Calculated properties

[PET-OMAD-S (machine-learned potential)] ordered Sn0.5Ge0.5Pb3 (P-42m, No. 111): atomic volume = 38.0 Å^3/atom
[r²SCAN] CsVCl6 (F-43m, No. 216), S-for-Cl substitution (S_Cl), site fraction 1/24: theoretical max. energy gap near EF = 0.553 eV, theoretical occupied-unoccupied gap = 0.059 eV
[HSE06] Ra2LuSbO6 (Fm-3m, No. 225), neutral O self-interstitial (O_i), pure-element reservoirs, 30-atom supercell (remark: doubtful: it includes the strain energy of another functional's geometry): ΔEf = 4.65 eV
[HSE06] Fe10Si, slab cut parallel to the (100) plane, thickness ≈ 10 Å, Ni substituted for the outermost Fe: theoretical band gap = 0.00 eV
[r2SCAN-L] Zr2Ni12Si7 (P-3), Ga substituting for Si (6-fold site), 1 in 14 (remark: doubtful: it includes the strain energy of another functional's geometry): substitutional energy = 0.12 eV
[PBEsol] TiNbC (R3m, No. 160), (11-20) facet, film 6.2 angstroms in thickness: specific surface energy = 3.29 J/m2
[PET-OMat-S (machine-learned potential)] Y2PdGa (P4/mmm, No. 123): atomic volume = 22.4 Å^3/atom
[TASK] Cu2HgSnS4 (I-42m, No. 121): theoretical max. energy gap near EF = 0.323 eV, theoretical occupied-unoccupied gap = 0.323 eV; vs experiment: band gap = 0.9 eV (powder, diffuse reflectance)
[r²SCAN] Ni4InSb (Cmcm, No. 63), (110) facet, film 10.9 angstroms in thickness: average nearest-neighbor distance ⟨dNN⟩ = 2.490 Å, film thickness (nucleus to nucleus) = 10.45 Å, closest atom–atom distance = 2.382 Å
[MACE-MPA-0 (machine-learned potential)] LaAu2In (P63/mmc, No. 194): elastic stiffness c44 = 32.54 GPa, ν_VRH = 0.337, longitudinal sound velocity vl (polycrystalline) = 3.138 km s⁻¹, polycrystalline shear wave velocity = 1.556 km s⁻¹, elastic-constant Debye temperature TD = 179.3 K
[r²SCAN] MnCu3Al6 (P3m1, No. 156), (11-20) facet, film 6.1 angstroms in thickness: largest atomic spin magnetic moment = 3.797 μB
[HSE06] RbLiPbCl6 (P312, No. 149), (11-20) facet, film 13.2 angstroms in thickness: theoretical minimum direct energy gap = 1.474 eV
[BLYP] L12 trinickel aluminide, Nb-for-Ni substitution (Nb_Ni), site fraction 1/24: density of states within about 0.4 eV of the Fermi energy = 0.845 states/eV per atom, M_tot per cell = 0.005 μB, largest atomic spin magnetic moment = 0.001 μB
[HSE06] Mg3Cd2Zn2O7 (Cm, No. 8), neutral Zn-site vacancy (V_Zn) (site 1 of 2), pure-element reservoirs, 42-atom supercell (remark: doubtful: it includes the strain energy of another functional's geometry): ΔEf = 7.18 eV
[HSE06] normal spinel magnesium aluminate, Mo-for-Al substitution (Mo_Al), site fraction 1/16: length of lattice vector a = 8.122 Å, average distance from the dopant site to its 6 nearest neighbors = 2.089 Å, change in cell volume per atom = 1.691 %
[HSE06] Pb4SnSe5 (C2/m, No. 12), (100) facet, film 12.4 angstroms in thickness: average nearest-neighbor distance ⟨dNN⟩ = 2.845 Å, film thickness (nucleus to nucleus) = 11.21 Å, closest atom–atom distance = 2.697 Å